Computed values

| Compound | Space group | Case | experimental value | Method | Remark | Result |
|---|---|---|---|---|---|---|
| MnGa4 | Im-3m | -3% strain along the [110] axis, no transverse cell relaxation | - | PBE | - | magnetic moment 0.00 μB/atom |
| Ba2LaTaO6 | R-3 | -1% equibiaxial strain in (0001) | - | PBEsol | - | mean atomic volume 15.8 Å³ per atom |
| RbAg3O2 | P-3m1 | - | - | PBE+D3 | - | hole effective mass (harmonic mean over directions) 0.780 mₑ |
| Mg4Hg2SeSTe4 | C2 | - | - | r2SCAN | - | formation energy from the elements -0.83 eV atom⁻¹ |
| LuNi2B2C | I4/mmm | - | a = 3.463 Å (298 K) | PBE | - | a 3.474 angstrom; unit-cell parameter c 10.56 angstrom; mass density 8.496 g cm⁻³; mean nearest-neighbour distance 1.849 angstrom |
| SnSi11 | R3 | - | - | LDA | - | lowest ω_opt(Γ) (< 0 if imaginary) 78.40 1/cm |
| Ge2OF2 | C2/m | -1% biaxial strain in the (001) plane | - | rev-vdW-DF2 | - | calculated band gap Eg 3.20 eV |
| RuCoNi2 | R-3m | - | - | LAK | - | electronic density of states near the Fermi level (within about 0.2 eV) 1.120 states/eV per atom; Fermi velocity averaged over the Fermi surface 3.442 10⁵ m/s; near-EF spin polarization -42.06 %; max. atomic spin moment ms 2.026 Bohr magnetons |
| GaAl2B3P6 | P3m1 | - | - | HSEsol | - | calculated band gap Eg 1.12 eV |
| ordered Sc0.8Al0.2N | R-3m | - | - | PBE | doubtful: it includes the strain energy of another functional's geometry | formation energy from the elements -1.80 eV atom⁻¹ |
| Sr2Mn2O5 | Pbam | - | ordered moment 3.44 μB (for Mn, at 20 K, by neutron diffraction, on a powder) | PBEsol | not the ground state | max. atomic spin moment ms 3.438 Bohr magnetons |
| ZrMoSe8 | P422 | - | - | PBE | - | mass density 5.833 g cm⁻³; mean nearest-neighbour distance 2.573 angstrom; a 5.956 angstrom; unit-cell parameter c 6.573 angstrom; average nearest-neighbor distance at the 5-coordinate Se site 2.814 angstrom |
| IrCu2 | I4/mmm | - | - | MACE-MPA-0 (machine-learned potential) | without LO-TO splitting | highest-frequency Γ mode without LO–TO splitting 207 1/cm |
| Ca2TiSnO6 | Amm2 | - | - | PBE | - | formation energy from the elements -2.60 eV atom⁻¹ |
| Ti2PdCoSi4 | Pm | - | - | MS2 | - | electronic density of states near the Fermi level (within about 0.2 eV) 0.344 states/eV per atom |
| MgGeN2 | P3m1 | -2.25% biaxial strain parallel to (0001), zero out-of-plane strain | - | PBE+D3(BJ) | without LO-TO splitting | highest-frequency Γ mode without LO–TO splitting 842 1/cm |
| 1T-SnSSe | - | +1.6% biaxial strain parallel to (0001), zero out-of-plane strain | SnSSe (alloy, P-3m1): band gap 1.59 eV (nanostructure, diffuse reflectance) | HSE06@PBE | - | calculated band gap Eg 1.41 eV |
| ordered AlAs0.875Sb0.125 | Pm | uniaxially strained by +2.4% along [010] | - | MACE-MPA-0 (machine-learned potential) | - | strain energy 3.671 meV per atom; stress along the uniaxial loading direction (positive for tension) 2.040 GPa |
| Ti3W3Ir2 | Pmm2 | +2.4% equibiaxial strain in (001) | - | PBEsol | - | mean atomic volume 15.7 Å³ per atom |
| Mg2HgS2Se | Cm | - | - | LDA | - | B0 59 GPa |
| HfGeO4 | Cmmm | - | - | LDA | doubtful: it includes the strain energy of another functional's geometry | formation energy from the elements -2.92 eV atom⁻¹ |
| ScGe2SbS5 | P3m1 | - | - | LDA | - | mean atomic volume 20.0 Å³ per atom |
| LaYO3 | P3m1 | - | - | PBE | - | mean atomic volume 15.2 Å³ per atom |
| ordered Cd0.5Zn0.5O | P3m1 | - | - | PBEsol | - | mean atomic volume 13.9 Å³ per atom |
| Sn2Ge3SSe4 | Cm | - | - | PBEsol | - | formation energy from the elements -0.30 eV atom⁻¹ |
| NiAuZn2Ge2 | R3m | - | - | PBE | - | electronic density of states near the Fermi level (within about 0.2 eV) 0.375 states/eV per atom |
| NaBr | Fm-3m | lattice fixed to that of AgBr | unstrained NaBr (Fm-3m): shear modulus 11.6 GPa, Young's modulus 29 GPa, C11 41.53 GPa (single crystal, 240 K); unstrained NaBr (rock-salt, Fm-3m): C12 9.7 GPa (single crystal, 293 K) | PBEsol | - | hole effective mass (harmonic mean over directions) 0.838 mₑ; Hill-averaged shear modulus GH 16.74 GPa; E_VRH 43.85 GPa; C11 84.51 GPa; C12 15.26 GPa |
| TaWSi4 | Cmmm | uniaxially strained by -2.25% along [001] | - | PET-MAD-S 1.6 (machine-learned potential) | - | mean atomic volume 13.6 Å³ per atom |
| CuAu-ordered In0.5Ga0.5Sb | P-4m2 | uniaxially strained by +2.4% along [100] | - | PBEsol | - | unit-cell parameter c 6.250 angstrom; mass density 5.572 g cm⁻³; mean nearest-neighbour distance 2.714 angstrom; shortest Sb–X distance (X in the first shell) 2.677 angstrom; d_max from Sb to its first coordination shell 2.815 angstrom; average transverse strain -0.649 % |
| zincblende MgSe | - | - | MgSe (Fm-3m): bulk modulus 62.8 GPa (powder, energy-dispersive X-ray diffraction under pressure) | PBEsol | - | B0 47 GPa |
| ordered Ta0.5Nb0.5N | P-6m2 | +3% biaxial strain parallel to (11-20), zero out-of-plane strain | - | PBE | - | lowest ω_opt(Γ) (< 0 if imaginary) 117.6 1/cm |
| ordered AlP0.2As0.8 | R3m | - | - | HSE06 | - | calculated smallest direct gap 2.870 eV |